Simulation summary

bct Sn in I4/mmm by r2SCAN meta-GGA -> density of states within about 0.2 eV of the Fermi level 0.526 states/eV per atom, mean Fermi velocity 15.36 10⁵ m/s, shear modulus (Hill average) 12.98 GPa, Young's modulus (Hill average) 35.87 GPa, elastic constant C11 60.55 GPa, elastic constant C12 39.46 GPa [experiment: Sn (I41/amd): shear modulus 18 GPa; Sn (body-centred tetragonal, I41/amd): Young's modulus 55 GPa]